{"formula": "Ir1 Mn3", "sg": "I4/mmm", "case": "+2.4% isotropic strain within the (001) plane", "xc": "r2SCAN", "remark": "doubtful", "net magnetic moment μ [μB per atom]": 0.76}
{"formula": "C7H7Cl2CuN7", "sg": "P-1", "case": "under 3 GPa pressure", "xc": "rVV10", "net magnetic moment μ [μB per atom]": 0.04}
{"formula": "As1 Ca1 H1 Zn1", "sg": "R-3m", "xc": "MACE-MPA-0 (machine-learned potential)", "bulk modulus B [GPa]": 52}
{"formula": "S1 Se5 Sn1 Zr2", "sg": "Cm", "xc": "r2SCAN+D3(BJ)", "formation energy per atom [eV per atom]": -1.18}
{"formula": "Ag3AsO4", "sg": "R3c", "case": "-1% uniaxial strain along [11-20]", "xc": "HSE06", "computed energy gap [eV]": 1.29, "lab value": "unstrained Ag3AsO4 (P-43n): band gap 1.6 eV (powder)"}
{"formula": "Al5 Cu1 Ti4", "sg": "P4/mmm", "xc": "PET-MAD-S 1.6 (machine-learned potential)", "Voigt–Reuss–Hill shear modulus [GPa]": 69.07, "Young's modulus (Voigt–Reuss–Hill average) [GPa]": 172.7, "elastic stiffness constant C11 [GPa]": 209.0, "elastic stiffness constant C12 [GPa]": 45.86, "elastic stiffness constant C13 [GPa]": 92.59, "elastic stiffness constant C33 [GPa]": 155.9}
{"formula": "Cl5 Cs2 Tl1", "sg": "I4mm", "case": "uniaxially strained by -0.75% along [110]", "xc": "PET-OMat-S (machine-learned potential)", "volume [Å3/atom]": 39.6, "lab value": "unstrained Cl5 Cs2 Tl1 (Pnma): volume 32.49 Å³/atom (diffraction)"}
{"formula": "Pb2Cd3SnS6", "sg": "P3m1", "xc": "optB88-vdW", "volume [Å3/atom]": 23.7}
{"formula": "Nb4 Pt3 Ti1", "sg": "Cmmm", "xc": "LDA", "density of states N(E) averaged over approximately EF ± 0.2 eV [states/eV per atom]": 0.874}
{"formula": "Ag4 In3 O4 S4 Sb1", "sg": "I4mm", "xc": "PBEsol", "density of states N(E) averaged over approximately EF ± 0.4 eV [states/eV per atom]": 0.275}
{"formula": "Ag1 Cu2 Mn1", "sg": "R-3m", "case": "under 15 GPa pressure", "xc": "r2SCAN", "(V − V0)/V0 [%]": -9.222}
{"formula": "K4Li2AlGaP4", "sg": "I222", "case": "-1.5% biaxial strain in the (001) plane", "xc": "HSE06", "volume [Å3/atom]": 22.7}
{"formula": "ZrCuSi", "sg": "P63/mmc", "xc": "SevenNet-0 (machine-learned potential)", "Voigt–Reuss–Hill shear modulus [GPa]": 44.17, "Young's modulus (Voigt–Reuss–Hill average) [GPa]": 118.5, "elastic stiffness constant C11 [GPa]": 190.6, "elastic stiffness constant C12 [GPa]": 98.16, "elastic stiffness constant C13 [GPa]": 100.6, "elastic stiffness constant C33 [GPa]": 147.7}
{"formula": "Ni3AuSn2", "sg": "P63/mmc", "case": "+0.75% biaxial strain in the (0001) plane", "xc": "r2SCAN", "unit cell dimension a [Å]": 5.139, "c lattice constant [Å]": 8.745, "mass density [g/cm3]": 10.14, "nearest-neighbor distance averaged over all atoms [Å]": 2.594, "d_min(Ni–first shell) [Å]": 2.569, "maximum first-shell Ni–neighbour separation r_max [Å]": 2.642}
{"formula": "Ga6 In1 Sb7", "sg": "R3m", "xc": "PBEsol+D3", "computed energy gap [eV]": 0.00}
{"formula": "C7H3F2N", "sg": "P21/m", "case": "at 6 GPa", "xc": "HSE06+D3", "volume [Å3/atom]": 9.1, "lab value": "C7H3F2N (P21/m) at ambient pressure: volume 11.80 Å³/atom (172 K, diffraction)"}